1. NaMgF3 (sodium magnesium trifluoride) (space group Pnma, #62): RPBE lattice parameter a 5.673 Å, b-axis length 7.927 Å, lattice parameter c 5.538 Å [measured: a = 5.484, b = 7.654, c = 5.325 Å (293 K, diffraction, on the paper's own axes)]
2. orthorhombic perovskite OsNaO3: r2SCAN+D3 lattice parameter a 5.362 Å, b-axis length 7.539 Å, lattice parameter c 5.294 Å [measured: a = 5.384, b = 7.58, c = 5.328 Å (synchrotron powder XRD, on the paper's own axes)]
3. HfAu2 (space group I4/mmm): optB88-vdW lattice parameter a 3.573 Å, lattice parameter c 8.760 Å [measured: a = 3.52 Å (MoSi2 type)]
4. orthorhombic Fe2CuS3: r2SCAN+D3 (remark: D3 may have made this false) lattice parameter a 6.177 Å, b-axis length 10.947 Å, lattice parameter c 6.383 Å [measured: a = 6.234, b = 11.12, c = 6.468 Å (diffraction, on the paper's own axes)]